Benchmark for orthorhombic Cs2SO4

### Volume
| source | value | notes |
|---|---|---|
| measured | 20.13 Å³/atom | diffraction |
| measured | 20.00 Å³/atom | diffraction |
| vdW-DF-cx | 19.93 Å³/atom | calculated |
| HSE06 | 20.81 Å³/atom | calculated |
| PBE | 21.49 Å³/atom | calculated |
| PBE0 | 20.85 Å³/atom | calculated |
| r2SCAN+D4 | 19.99 Å³/atom | calculated |
| PBEsol | 19.83 Å³/atom | calculated |
| rVV10 | 19.96 Å³/atom | calculated |
| MACE-MPA-0 (a learned potential that was trained on PBE), at its own relaxed structure and not DFT's | 21.71 Å³/atom | calculated |
| SCAN | 20.01 Å³/atom | calculated |
| revPBE | 23.62 Å³/atom | calculated |
| r2SCAN | 20.29 Å³/atom | calculated |
| MS2 | 20.42 Å³/atom | calculated |
| r2SCAN0 | 20.05 Å³/atom | calculated |
| LDA | 18.44 Å³/atom | calculated |